Computed values

[HSE03] trigonal Cs4RhCuC4 (space group P-3m1): computed smallest direct gap = 1.419 eV
[r2SCAN] CaPbHfTiO6 (space group Pm) (remark: doubtful: the cell's symmetry or starting geometry may have kept it from a lower structure): computed smallest direct gap = 3.297 eV
[GW (G0W0@PBE)] cubic tungstic oxide, under biaxial strain of -0.75% in the (110) plane: computed smallest direct gap = 2.037 eV [lab value: unstrained WO3 (P21/c): smallest direct gap = 3.5 eV (direct optical gap, photoelectrochemical)]
[GW (G0W0@PBEsol)] cubic barium tin oxide: computed smallest direct gap = 1.834 eV [lab value: smallest direct gap = 3.5 eV (cubic perovskite, approximate)]
[PBE0@PBE] α-AlF3 (space group R-3c), at 8 GPa: computed smallest direct gap = 11.61 eV [lab value: AlF3 (R-3c) at ambient pressure: band gap = 11.0 eV (approximate value)]
[r2SCAN] clinoenstatite (magnesium metasilicate), +2.4% uniaxial deformation along [100]: computed smallest direct gap = 5.428 eV [lab value: unstrained MgSiO3 (enstatite, Pbca): band gap = 8.8 eV (300 K, normal-incidence specular reflectance)]
[TPSS] trigonal TlGaSSe (space group P3m1): computed smallest direct gap = 0.298 eV
[HSE06] sellaite (magnesium difluoride): computed smallest direct gap = 9.092 eV [lab value: band gap = 12.4 eV (reflectance)]